First-principles data

HSE12s predicts that the (001) surface of Li4SeO5 in C2/c (7.8 Å film) has a theoretical Eg (direct) of 5.423 eV.
HSE06 predicts that the (11-20) surface of Sc2Te3 in R-3 (3.5 Å film) has a theoretical Eg (direct) of 1.624 eV.
r2SCAN+D3(BJ)-ATM predicts that the (110) surface of SrScAgSSe2 in Cmcm (3.8 Å film) has a theoretical Eg (direct) of 1.276 eV.
GW (G₀W₀@r2SCAN) gives a 2D sheet of LiInI4O12 in P-1 (1 layer) a theoretical Eg (direct) of 6.095 eV. In experiments on bulk LiInI4O12 (P-1), the band gap is 4.27 eV (optical diffuse reflectance).
HISS gives the (11-20) surface of In2Ga2P3As in P3m1 (8.0 Å film) a theoretical Eg (direct) of 2.536 eV.
HISS gives the (100) surface of CaAg2SiSe4 in I222 (14.1 Å film) (remark: doubtful: the cells may differ in a second way, such as a distortion that only some of them made, so their differences needn't come from the stated change) a theoretical Eg (direct) of 1.605 eV.
r2SCAN+rVV10 predicts that the (010) surface of Pb3Sn2Se5 in Immm (9.1 Å film) has a theoretical Eg (direct) of 0.761 eV.
r2SCAN+D3(BJ) predicts that a 2D sheet of Sc2BiSbTe6 in Pm (1 layer) has a theoretical Eg (direct) of 1.352 eV.
r²SCAN gives MgAs2O6 in P-31m a theoretical Eg (direct) of 4.084 eV.
HSE06 predicts that the (010) surface of KCN in Cc (8.7 Å film) has a theoretical Eg (direct) of 6.664 eV.
r2SCAN+D3(BJ) predicts that the (001) surface of Ca3VN3 in Cmcm (12.5 Å film) has a theoretical Eg (direct) of 0.446 eV.
HSE06 gives the (101) surface of RaZnPF in P4/nmm (7.6 Å film) a theoretical Eg (direct) of 1.812 eV.
HSE06 predicts that the (100) surface of In3Al2PAs4 in Imm2 (8.3 Å film) has a theoretical Eg (direct) of 1.894 eV.
PBE0@PBE gives the (110) surface of Li2SiO3 in Cmc2_1 (4.7 Å film) a theoretical Eg (direct) of 6.178 eV.
HSE06 predicts that a (100)-oriented film of CaAl2Te4 (about 12 Å thick (on the ordered crystal's own axes), with Se for the outermost Te) has a theoretical Eg (direct) of 2.610 eV.
HISS gives the (010) surface of ordered Sc0.6Ga0.4N in Immm (8.9 Å film) a theoretical Eg (direct) of 2.597 eV.